| Compound | Space group | Case | Method | Remark | Result | observed |
|---|---|---|---|---|---|---|
| Li2CuMn3O8 | R-3m | - | PBE+U | - | lattice constant a 5.830 Å; lattice constant c 14.71 Å | - |
| PdTe$_2$ | P$\bar{3}$m1 | biaxial ε$_∥$ = -3%, (0001) plane | PBEsol | - | strain normal to the (0001) plane 3.683 % | - |
| SrCaZr2O6 | P4/mmm | - | revPBE | doubtful: it includes the strain energy of another functional's geometry | formation energy -3.25 eV per atom | - |
| W$_6$C$_5$ | C2/m | - | PBEsol | - | density of states within about 0.4 eV of the Fermi level 0.338 states/eV per atom | - |
| alpha-MoO$_3$ | - | - | LDA | doubtful: it includes the strain energy of another functional's geometry | formation energy -2.25 eV per atom | formation enthalpy = -180.3 kcal/mol (orthorhombic MoO3 type, 298 K) |
| TiMoN$_2$ | P$\bar{3}$m1 | - | PET-OMat-S (machine-learned potential) | - | elastic constant C44 211.4 GPa; Poisson's ratio (Hill average) 0.246; longitudinal speed of sound in a polycrystal 8.678 km/s; transverse speed of sound in a polycrystal 5.034 km/s; elastic Debye temperature 774.1 K | - |
| ordered AlP$_{0.5}$As$_{0.5}$ | R3m | biaxial ε$_∥$ = +1%, (0001) plane | PBEsol | - | lattice constant a 3.981 Å; lattice constant c 19.21 Å; density 3.020 g/cm³; mean distance to the nearest neighbour 2.401 Å; shortest distance from As to its first shell of neighbours 2.447 Å; longest distance from As to its first shell of neighbours 2.458 Å | - |
| WZ InP | - | - | MACE-MPA-0 (machine-learned potential) | - | lowest optical phonon at the zone centre (negative if imaginary) 59.34 cm⁻¹ | - |
| MgCu$_4$S$_5$ | R3m | - | MACE-MPA-0 (machine-learned potential) | - | formation energy -0.39 eV per atom | - |
| CdZnW$_2$O$_8$ | P2 | biaxial ε$_∥$ = +0.8%, (100) plane | PBEsol | doubtful | electron effective mass 1.74 electron masses | - |
| Cd2SSe | C2 | - | HSE06 | doubtful: it includes the strain energy of another functional's geometry | energy relative to the I212121 order 0.689 meV/atom | - |
| ScTlS2 | P63/mmc | -2% biaxial strain in the (10-10) plane | r2SCAN | - | lowest optical phonon at the zone centre (negative if imaginary) 36.87 cm⁻¹; mean electronic relative permittivity 8.066; long-wavelength refractive index (mean over directions) 2.840 | - |
| YHF | F$\bar{4}$3m | - | SevenNet-0 (machine-learned potential) | - | formation energy -1.95 eV per atom | - |
| BaSrSnTiO$_6$ | Pmm2 | - | PBE | - | volume 13.6 Å³ per atom | - |
| MgZn$_2$Te$_3$ | Imm2 | biaxial ε$_∥$ = +1%, (001) plane | PBEsol | - | lowest optical phonon at the zone centre (negative if imaginary) 50.05 cm⁻¹ | - |
| ordered GeS$_{0.25}$Se$_{0.75}$ | Pm | -0.5% uniaxial deformation along [010] | rev-vdW-DF2 | - | energy relative to the unstrained cell 0.087 meV/atom; uniaxial stress, positive in tension -0.264 GPa | - |
| TaPtSe$_2$Te$_2$ | Pm | - | PBE+D3(BJ) | - | mean distance from the Ta site to its 6 nearest neighbours 2.699 Å | - |
| ordered Cd$_{0.8}$Zn$_{0.2}$Te | Imm2 | - | vdW-DF-C09 | - | theoretical band gap 0.74 eV | Cd0.8Zn0.2Te (alloy, F-43m): band gap = 1.57 eV (300 K, optical transmission cut-on) |
| ordered Zr$_{0.5}$Ti$_{0.5}$Cu | Pmma | - | PET-OMat-S (machine-learned potential) | - | lowest optical phonon at the zone centre (negative if imaginary) 45.82 cm⁻¹ | - |
| Zn$_3$Ga | Immm | +2% biaxial (001) strain at constant perpendicular cell length | PBE | - | mean distance to the nearest neighbour 2.662 Å; shortest distance from Ga to its first shell of neighbours 2.662 Å; longest distance from Ga to its first shell of neighbours 2.967 Å | - |
| InBr$_3$ | - | 2D sheet | PBEsol | - | lattice constant a 6.759 Å; mean distance to the nearest neighbour 2.687 Å; height between the outermost atoms 3.109 Å | - |
| TlBiSe$_2$ | R$\bar{3}$m | fixed TlBiS$_2$ cell | PBEsol | - | density of states within about 0.2 eV of the Fermi level 0.025 states/eV per atom | - |
| 2H-WS$_2$ | P6$_3$/mmc | biaxial ε$_∥$ = -1.5%, (0001) plane | r²SCAN+rVV10 | - | hole mass (harmonic mean over directions) 0.720 m_e; energy relative to the unstrained cell 8.159 meV/atom; mean in-plane stress, positive in tension -4.923 GPa | WS2 (single layer, P63/mmc): hole mass = 0.4 m_e (monolayer, film, 110 K, ARPES) |
| Ta$_2$MoHg | Fm$\bar{3}$m | at 4 GPa | PET-OMat-S (machine-learned potential) | - | volume 17.7 Å³ per atom | - |